Formula & Space group & Case & Theory & Remark & Result & measured \\
\hline
Pb4GeSi7 & P3m1 & at 8 GPa & r2SCAN & - & a-axis length 3.779 Å; length of lattice vector c 22.64 Å; theoretical density 6.510 g/cc; average nearest-neighbor distance ⟨dNN⟩ 2.428 Å; shortest Pb–neighbor distance in the first coordination shell 2.526 Å; maximum distance from Pb to its first-shell neighbors 2.716 Å & - \\
orthorhombic MoW3S8 & Imm2 & ε_[100] = -1.5%, uniaxial & r2SCAN+D3(BJ) & doubtful & average electron effective mass 0.57 mₑ & - \\
tetragonal Ni4S & I-42m & using the Pd4S cell parameters & mBEEF & - & magnetic moment 0.4 μ_B/atom & - \\
hexagonal ferrous sulfide & P6_3/mmc & - & r2SCAN & doubtful: a missing or small moment may come from starting with too little spin, or none & mean atomic volume 12 A^3/atom & FeS (P-62c): volume = 15.09 Å³/atom (diffraction) \\
tetragonal CsRbNbCl4Br2 & I-4m2 & - & PBEsol & - & electronic density of states near the Fermi level (within about 0.2 eV) 1.110 states/eV per atom & - \\
orthorhombic NbWRe2Te8 & Pmm2 & - & rev-vdW-DF2 & - & electronic density of states near the Fermi level (within about 0.4 eV) 0.527 states/eV per atom & - \\
cinnabar (mercuric sulfide) & P3_221 & under an applied pressure of 0.5 GPa & TPSS & - & average electron effective mass 0.69 mₑ & HgS (sphalerite, F-43m) at ambient pressure: electron mass = 0.045 m_e \\
Ag8Zr & I4/mmm & - & SevenNet-l3i5 (machine-learned potential) & - & B0 91 GPa & - \\